{"formula": "CsRbS2", "sg": "Imm2", "xc": "r²SCAN", "average volume per atom [Å³ per atom]": 40.5}
{"formula": "platinum iodide (PtI2)", "sg": "#2", "xc": "r2SCAN+rVV10", "average volume per atom [Å³ per atom]": 32.9}
{"formula": "Mn-Rh-Bi compound MnRhBi3", "sg": "#65", "xc": "r2SCAN+rVV10", "average volume per atom [Å³ per atom]": 25.0}
{"formula": "GaOCl", "sg": "#29", "xc": "r2SCAN+rVV10", "average volume per atom [Å³ per atom]": 19.5}
{"formula": "cesium bismuth oxide (CsBiO2)", "sg": "#15", "xc": "HSE06", "average volume per atom [Å³ per atom]": 25.3}
{"formula": "K2COS2·2H2O", "sg": "#1", "xc": "r²SCAN", "average volume per atom [Å³ per atom]": 15.3}
{"formula": "W-Mn-Fe compound WMnFe2", "sg": "#216", "xc": "PBE", "average volume per atom [Å³ per atom]": 12.5}
{"formula": "lithium aluminum silicide (Li5AlSi2)", "sg": "#187", "xc": "PBE", "average volume per atom [Å³ per atom]": 16.5}
{"formula": "K2TcCl6", "sg": "Fm-3m", "xc": "HSE06+D3", "average volume per atom [Å³ per atom]": 25.1}
{"formula": "sodium copper nickel oxide (Na2CuNiO4)", "sg": "#12", "xc": "r2SCAN+U", "average volume per atom [Å³ per atom]": 10.3}
{"formula": "Lu3BO6", "sg": "#36", "xc": "r2SCAN+rVV10", "average volume per atom [Å³ per atom]": 11.3}
{"formula": "barium palladium arsenide (BaPd2As2)", "sg": "#139", "xc": "r²SCAN", "average volume per atom [Å³ per atom]": 21.2}
{"formula": "VOF", "sg": "P21/c", "xc": "r2SCAN+rVV10", "average volume per atom [Å³ per atom]": 10.8}
{"formula": "molybdenum rhenium oxide (Mo2ReO8)", "sg": "#12", "xc": "r2SCAN+rVV10", "average volume per atom [Å³ per atom]": 13.5}
{"formula": "uranium iridium telluride (U5IrTe3)", "sg": "#193", "xc": "PBE", "average volume per atom [Å³ per atom]": 24.5}
{"formula": "La2NiFeO6", "sg": "C2/m", "xc": "PBE+U", "average volume per atom [Å³ per atom]": 12.3}
{"formula": "D022 TaAl3", "measured": "volume 15.75 Å³/atom (293 K, diffraction)", "xc": "PBE", "average volume per atom [Å³ per atom]": 15.9}
{"formula": "Sr-Pd-Sn compound SrPd2Sn2", "sg": "#129", "xc": "r²SCAN", "average volume per atom [Å³ per atom]": 23.3}
{"formula": "orthorhombic TlF", "sg": "#57", "measured": "volume 21.68 Å³/atom (diffraction)", "xc": "r²SCAN", "average volume per atom [Å³ per atom]": 21.9}
{"formula": "Mg-Ag compound Mg5Ag", "sg": "#155", "xc": "r²SCAN", "average volume per atom [Å³ per atom]": 20.7}
{"formula": "Fe-Pd compound FePd", "sg": "#47", "xc": "r²SCAN", "average volume per atom [Å³ per atom]": 13.7}
{"formula": "SiAsTe3", "sg": "#10", "xc": "r2SCAN+rVV10", "average volume per atom [Å³ per atom]": 35.8}
{"formula": "lithium magnesium fluoride (Li2MgF4)", "sg": "#139", "xc": "r²SCAN", "average volume per atom [Å³ per atom]": 9.6}
{"formula": "CrGe2O6", "sg": "P42/mnm", "xc": "PBE", "average volume per atom [Å³ per atom]": 9.7}